Simulation summary

Crystal  Case  observed  Method  Remark  ω<sub>max</sub>(Γ) [1/cm]
wurtzite InSb  +0.75% shear strain between [0001] and [11-20]  unstrained InSb (F-43m): highest zone-centre phonon 179.5 cm⁻¹ (300 K, THz-TDS and far-FTIR reflectivity)  PET-OMat-S (machine-learned potential)  without LO-TO splitting  163